Calculated properties

BaO$_6$ScSrTa (Cm) was studied in GGA-PBEsol, where its volume per atom equals 13.4 Å3/atom. Within SevenNet-0 (machine-learned potential), GaPOS3 (P1) (-1.2% uniaxial strain along [001]) is found to have a volume per atom of 21.5 Å3/atom. When unstrained F6SnZn (R-3) is measured, the volume is 13.55 Å³/atom (diffraction). Within r²SCAN, F$_6$SnZn (R-3) ((0001)-plane biaxial strain: +1.5%) is found to have a volume per atom of 13.6 Å3/atom. InAl5P6 (R3) was studied in r²SCAN, where its volume per atom equals 21.3 Å3/atom.